Q: What does GGA-PBEsol give for MnPd4Al5 (P4/mmm)?
A: The density of states within about 0.2 eV of the Fermi level is 0.447 states/eV per atom, the spin polarisation near the Fermi level is -31.81 %, the shear modulus (Hill average) is 63.61 GPa, the Young's modulus (Hill average) is 169.7 GPa, the elastic constant C11 is 215.4 GPa and the elastic constant C12 is 156.4 GPa.

Task: estimate the r2SCAN+rVV10 result for CaNiO8Pt3 (R-3m).
Answer: largest spin moment on one atom 1.700 μB

Task: estimate the N12 result for BiLiSn3Te5(11-20) surface (R3m) (6.6 Å slab).
Answer: ionization energy 4.40 eV

Q: What does TASK give for distrontium stannate (P42/ncm)?
A: The computed widest gap near the Fermi level is 4.675 eV and the computed gap between filled and empty levels is 4.675 eV.
Experiment gives Sr2SnO4 (Cmce) an optical gap of 4.6 eV (roughly, at an unstated temperature, by optical absorption).

Q: What does GGA-PBEsol give for K2NaP (P63mc) (remark: doubtful: the cell and its end members may not have kept one structure)?
A: The energy of mixing from Na3P and K3P in the P63/mmc structure is 40.84 meV/atom.

Q: What does optB88-vdW give for a neutral Cd interstitial (Cd_i) in Cd2SSe (I41/amd) (supercell size: 32 atoms, reference: pure elements) (remark: doubtful: it includes the strain energy of another functional's geometry)?
A: The formation energy is 1.79 eV.

Q: What does r²SCAN give for Ag (Fm-3m)?
A: The density of states within about 0.4 eV of the Fermi level is 0.257 states/eV per atom.

Q: What does r²SCAN give for a neutral missing O atom (Va_O) (site 1 of 4) in magnesium pyrovanadate (C2/c) (supercell size: 44 atoms, reference: pure elements)?
A: The formation energy is 5.22 eV.